At the PBEsol level, Se1 Te1 Zn2 (R3m, No. 160) shows a bulk modulus B of 57 GPa.
According to LDA, Al3 N1 P2 (P3m1, No. 156) has a bulk modulus B of 107 GPa.
At the PBEsol level, cubic KZnF3 (external pressure of 12 GPa) shows a bulk modulus B of 134 GPa. In experiments on KZnF3 (perovskite, Pm-3m) at ambient pressure, the bulk modulus is 79.97 GPa (295 K, adiabatic, ultrasonic pulse).
According to PBE, Ir3 Nb1 (Pm-3m, No. 221) has a bulk modulus B of 317 GPa.
According to PET-OMAD-S (machine-learned potential), Cu1 Pt1 Ti1 W1 (P4mm, No. 99) (remark: doubtful: the cell is unstable against strain in DFT) has a bulk modulus B of 212 GPa.
According to PBE, rock-salt PbSe (Fm-3m, No. 225) has a bulk modulus B of 47 GPa. In the lab, it shows a bulk modulus of 54.1 GPa.
According to PBEsol, Ge1 O4 Si1 (I-4, No. 82) has a bulk modulus B of 27 GPa.
According to r2SCAN, Ti2RuAl (P4/mmm) has a bulk modulus B of 163 GPa.
At the PET-MAD-S 1.6 (machine-learned potential) level, Au2 S1 (Pn-3m, No. 224) shows a bulk modulus B of 69 GPa. In the lab, it shows a bulk modulus of 18.6 GPa (cubic cuprite-type, powder, 300 K, diamond-anvil cell synchrotron XRD).
At the PBEsol level, D019 Ti3Al shows a bulk modulus B of 122 GPa. As measured, it has a bulk modulus of 113 GPa.
At the PBEsol level, Be1 Cd2 Se3 (I-4m2, No. 119) shows a bulk modulus B of 59 GPa.
At the LDA level, Al4SbAs3 (P-43m) shows a bulk modulus B of 69 GPa.
According to PBEsol, BaPd2P2 (I4/mmm) has a bulk modulus B of 109 GPa.
According to PET-MAD-S 1.6 (machine-learned potential), TaW2CN2 (P-6m2) has a bulk modulus B of 291 GPa.
At the LDA level, LiI (Fm-3m) shows a bulk modulus B of 26 GPa. In the lab, it shows a bulk modulus of 17.2 GPa (rocksalt, 298 K, isothermal, from compiled compressibilities).
According to LDA, Be2 Se1 Te1 (P-4m2, No. 115) has a bulk modulus B of 73 GPa.
According to PBEsol, Mg1 O1 (under biaxial strain of -0.5% in the (001) plane) has a bulk modulus B of 162 GPa. When unstrained Mg1 O1 (Fm-3m) is measured, the bulk modulus is 163.1 GPa (experimental value quoted from Sinogeikin and Bass).
At the PBEsol level, Ga1 Hf1 Ni2 (Fm-3m, No. 225) shows a bulk modulus B of 179 GPa.
According to PET-MAD-S 1.6 (machine-learned potential), Al2 As1 Ga1 Sb2 (Cm, No. 8) has a bulk modulus B of 55 GPa.
At the PBEsol level, rock-salt HfC (Fm-3m) shows a bulk modulus B of 256 GPa. When it is measured, the bulk modulus is 242 GPa (B1 NaCl, 298 K).
At the PET-OMAD-S (machine-learned potential) level, HgBeS2 (R3m) shows a bulk modulus B of 69 GPa.
At the PBEsol level, fluorite-type BaF2 shows a bulk modulus B of 63 GPa. As measured, BaF2 (Fm-3m) has a bulk modulus of 57.6 GPa.
According to PET-OMat-S (machine-learned potential), Ge2 Hf1 Ti1 (P4/mmm, No. 123) has a bulk modulus B of 112 GPa.
According to PBEsol, Se4 Sn1 Zr1 (I-4, No. 82) has a bulk modulus B of 14 GPa.